According to MACE-MPA-0 (machine-learned potential), tetragonal CoCuMn2Sb2 [P-4m2, tetragonal] (+3% biaxial strain in the (100) plane, other dimensions held) has an energy difference ΔE with respect to the unstrained lattice of 17.95 meV per atom and a mean in-plane stress σ∥ (positive = tensile) of 5.031 GPa.
According to rev-vdW-DF2, orthorhombic AlAs2B3N2 [Pmm2, orthorhombic] (on the lattice of AlB3N2P2) has a calculated band gap of 0.19 eV.
At the HSE03 level, monoclinic Al2As4BGa [Pm, monoclinic] shows a calculated band gap of 0.94 eV.
At the GLLB-SC level, monoclinic ordered Ga0.5Al0.5As0.5P0.5 [Pm, monoclinic] (-4.5% uniaxial strain along [010]) shows an electron band mass of 0.32 m_e.
According to PET-MAD-S 1.6 (machine-learned potential), AlBN2 [R3m] (+0.5% biaxial strain in the (0001) plane) has a lowest q = 0 optical phonon frequency ν_opt (minus sign if imaginary) of 319.9 cm^-1.
At the GGA-PBE level, gamma-lithium aluminate (+1.6% biaxial strain in the (001) plane) shows a hole effective mass mh* harmonically averaged over directions of 2.598 m_e, an energy difference ΔE with respect to the unstrained lattice of 2.413 meV per atom and a mean in-plane stress σ∥ (positive = tensile) of 2.197 GPa.
According to GGA-PBEsol, trigonal As2Ga2InSb [P3m1, trigonal] has a heat of formation of -0.18 eV atom⁻¹.
According to r²SCAN, trigonal ordered Cd0.375Zn0.625S [P3m1, trigonal] (+1% uniaxial strain along [1-100]) has a mean strain normal to the load axis of -0.314 %.
At the r²SCAN level, tetragonal Co2IrTi [P4/mmm, tetragonal] (-1% biaxial strain in the (110) plane) shows a unit-cell edge length a of 3.655 angstrom, a c lattice constant of 3.627 angstrom, a crystallographic density Dx of 12.27 g/cm^3, a mean nearest-neighbour distance of 2.563 angstrom, a shortest Co–X distance (X in the first shell) of 2.563 angstrom and a largest Co–ligand distance in the first coordination shell of 2.606 angstrom.
At the LDA level, rhombohedral Ga2O6SrTi [R32, rhombohedral] (remark: doubtful: it includes the strain energy of another functional's geometry) shows a heat of formation of -2.59 eV atom⁻¹.
At the GFN1-xTB (tight binding) level, hexagonal ordered W0.75Mo0.25S2 [P-6m2, hexagonal] (remark: doubtful: it relaxed to a cell whose proportions differ from the given one's by over 8%) shows a calculated band gap of 0.82 eV. Measurements on W0.75Mo0.25S2 (alloy, P63/mmc) find an optical gap of 1.9 eV (1 layer, reflectance contrast at room temperature).
According to r²SCAN, orthorhombic KPb2ScSe6 [Amm2, orthorhombic] has an average volume per atom of 33.4 Å³ per atom.
According to r²SCAN, Nb4CN3 [P3m1] (-0.75% biaxial strain in the (0001) plane) has a density of states within about 0.2 eV of the Fermi energy of 0.333 states/eV per atom, an energy difference ΔE with respect to the unstrained lattice of 1.505 meV per atom and a mean in-plane stress σ∥ (positive = tensile) of -2.333 GPa.
According to r²SCAN, cubic zirconia (at 6 GPa) has a calculated minimum direct band gap of 4.440 eV. Experiment gives ZrO2 (monoclinic, P21/c) at ambient pressure a smallest direct gap of 5.3 eV (electron energy loss spectroscopy).
According to PET-OMAD-S (machine-learned potential), SnGeSe2 [R-3m] (-0.5% biaxial strain in the (0001) plane) has an average volume per atom of 23.6 Å³ per atom.
At the GGA-PBEsol level, tetragonal Cd7Sn [P4/mmm, tetragonal] shows a compression modulus of 59 GPa.
At the MACE-MPA-0 (machine-learned potential) level, hexagonal ScTlZn [P63/mmc, hexagonal] shows a compression modulus of 75 GPa.
According to r2SCAN+rVV10, orthorhombic Al2B4N3P3 [Amm2, orthorhombic] has a hole effective mass mh* harmonically averaged over directions of 0.622 m_e.
According to AM05, hexagonal Fe3Sn (no spin) has a calculated band gap of 0.00 eV.
According to PET-OMAD-S+D3(BJ) (machine-learned potential), rhombohedral ordered In0.5Ga0.5S0.25Se0.75 [R3m, rhombohedral] (-0.8% biaxial strain in the (0001) plane) has an energy difference ΔE with respect to the unstrained lattice of 0.967 meV per atom and a mean in-plane stress σ∥ (positive = tensile) of -0.815 GPa.
At the LDA level, cubic perovskite sodium tantalate (at 4 GPa) shows a calculated minimum direct band gap of 2.966 eV. As measured, NaTaO3 (perovskite, Pnma) at ambient pressure has a band gap of 4.0 eV (powder, solid-state synthesis at 850 °C).
At the r²SCAN level, monoclinic AgAl [Pm, monoclinic] shows a density of states within about 0.2 eV of the Fermi energy of 0.264 states/eV per atom.
According to PBE+D3(BJ), orthorhombic AlB2N3 [Amm2, orthorhombic] (at 2 GPa) has a largest N–ligand distance in the first coordination shell of 1.649 angstrom and a volumetric change of -5.673 %.
According to SevenNet-l3i5 (machine-learned potential), dhcp palladium has a modulus of rigidity (Hill average) of 51.56 GPa, a VRH-averaged elastic modulus E of 140.1 GPa, an elastic stiffness constant C11 of 243.4 GPa, an elastic stiffness constant C12 of 143.7 GPa, an elastic stiffness constant C13 of 111.3 GPa and an elastic stiffness constant C33 of 262.8 GPa. Experimentally, Pd (Fm-3m) has a Young's modulus of 123 GPa (polycrystal, conventional grain size). Experimentally, Pd (fcc, Fm-3m) has a shear modulus of 44 GPa.